Simulation summary

[HSE06] PbZnTe2 (P-6m2): theoretical bandgap = 0.7 eV
[PBE] indium sesquioxide (Pbcn), [010]–[100] shear strain: +4.5%: theoretical bandgap = 0.7 eV [observed: unstrained In2O3 (bixbyite, Ia-3): optical gap 3.71 eV]
[PBE+D3(BJ)] BiSbSeTe2 (P21/m), +2.4% strain along [100], no Poisson relaxation: theoretical bandgap = 0.0 eV
[GW (G0W0 from PBEsol)] RbO4Cl (F-43m): theoretical bandgap = 8.5 eV
[TPSS] Nb2WIrO8 (Cmm2): theoretical bandgap = 0.0 eV
[WC] potassium niobium oxide (P4mm): theoretical bandgap = 1.6 eV
[PBE0@PBE] Ga4Se3S (P3m1): theoretical bandgap = 2.6 eV
[LDA] Zr3CN (R-3), -3% biaxial strain in (0001), no Poisson relaxation: theoretical bandgap = 0.0 eV
[SCAN] cubic K2SeBr6 (Fm-3m): theoretical bandgap = 1.9 eV
[vdW-DF] SnGe7Si2 (R3m), (0001) biaxial strain, ε = +1.5%: theoretical bandgap = 0.0 eV
[PBEsol] Li2TaNbO6 (R3), pressure: 8 GPa: theoretical bandgap = 3.6 eV
[PBE] SnGe3Si2N8 (Pm), +2.25% shear strain between [001] and [010]: theoretical bandgap = 2.4 eV
[r²SCAN] hafnium titanate (P-421m), uniaxially strained by -1% along [100]: theoretical bandgap = 2.7 eV [observed: HfTiO4 (orthorhombic, Pbcn): optical gap 3.42 eV (film, annealed, indirect allowed transition, XPS Hf:Ti 0.38:0.62, optical absorption)]
[HSE06] cubic strontium titanium oxide (Pm-3m): theoretical bandgap = 3.3 eV [observed: band gap 3.25 eV (perovskite, ellipsometry)]
[HSE06@PBE] A-type lanthanum(III) oxide, uniaxially strained by +2% along [11-20]: theoretical bandgap = 5.6 eV [observed: unstrained La2O3 (P-3m1): band gap 5.4 eV]
[LDA] Ge3SO6 (Cmcm), at 2 GPa: theoretical bandgap = 2.7 eV